Mo4SSe3Te4 (Cm), P = 8 GPa by r2SCAN+rVV10 -> lattice constant a 26.12 Å, lattice constant b 3.321 Å, lattice constant c 5.742 Å, density 7.948 g/cm³, mean distance to the nearest neighbour 2.533 Å, shortest distance from S to its first shell of neighbours 2.384 Å
CrNbCN (C2/m) by r2SCAN meta-GGA -> magnetic moment 0.56 μB/atom
CdZnSe2 (P3m1), -3.6% biaxial strain in the (0001) plane by PBEsol+D3 -> volume 23.9 Å³/atom
Ti2MoGe2Si4 (C222) by DFT-LDA -> density of states within about 0.2 eV of the Fermi level 0.308 states/eV per atom
Mg2Co3Ga (R-3m) by r2SCAN meta-GGA -> volume 13.9 Å³/atom
C20H18N4 (P-1) by HSE06+D3(BJ) (remark: doubtful: the cell isn't fully relaxed) -> lowest optical phonon at the zone centre (negative if imaginary) 56.68 cm⁻¹
Ti2Co3Mg2 (R3m) by r2SCAN meta-GGA -> density 5.107 g/cm³, mean distance to the nearest neighbour 2.586 Å, lattice constant a 2.854 Å, lattice constant c 44.40 Å, mean distance from the Mg site to its 12 nearest neighbours 2.828 Å
davemaoite (monocalcium silicate) (Pm-3m), P = 3 GPa by DFT (PBEsol) -> electron effective mass 0.39 m_e
TiVB6 (Cm) by HSE06 hybrid DFT -> formation energy -0.58 eV/atom
LaYbSe2S (Cmc2_1) by HSE06 hybrid DFT (remark: 4f levels left out) -> calculated smallest direct gap 1.801 eV
Sc3In2Al2N7 (R3m) by r2SCAN meta-GGA -> volume 10.8 Å³/atom
perovskite lanthanum lutetium oxide, (100) biaxial strain, ε = -2.4% by SevenNet-0 (machine-learned potential) -> volume 14.3 Å³/atom
CaWMnP2 (I-4m2), +2% [100] uniaxial strain by DFT (PBEsol) -> volume 16.2 Å³/atom
HfZrCr6N8 (Fmmm), in the HfZrTi6N8 lattice by r2SCAN meta-GGA -> mean distance to the nearest neighbour 2.128 Å, mean distance from the Cr site to its 6 nearest neighbours 2.155 Å
Cs3H2F (Cmcm) by DFT (PBEsol) -> volume 28.8 Å³/atom
Heusler MnCo2Si (Fm-3m), +2% biaxial strain in the (111) plane by PET-OMat-S (machine-learned potential) -> volume 11.5 Å³/atom [lab value: unstrained MnCo2Si (Fm-3m): volume 11.09 Å³/atom (diffraction)]
Ca3SrTa2O9 (P-3m1) by SevenNet-l3i5 (machine-learned potential) (remark: without LO-TO splitting) -> highest zone-center phonon 866 cm-1
C3H12AlN (R3m), P = 1 GPa by rVV10 (remark: doubtful: two programs disagree under rVV10) -> hole mass (harmonic mean over directions) 2.939 m_e
InB3P4 (Cm) by r2SCAN meta-GGA -> volume 18.7 Å³/atom
Ni3AgCu2Sn2 (R3m) by DFT (PBEsol) -> volume 13.8 Å³/atom
Nb4Au3 (P6/mmm) by PET-MAD-S 1.6 (machine-learned potential) -> volume 17.9 Å³/atom
ZrCoZn5 (P4/mmm) by DFT (PBEsol) -> formation energy -0.14 eV/atom
MnPt4Ni5 (P4/m) by DFT (PBEsol) -> volume 12.6 Å³/atom
manganese fluorotitanate (Fm-3m), (111) biaxial strain, ε = -0.5% by HSE06 hybrid DFT -> magnetic moment 0.62 μB/atom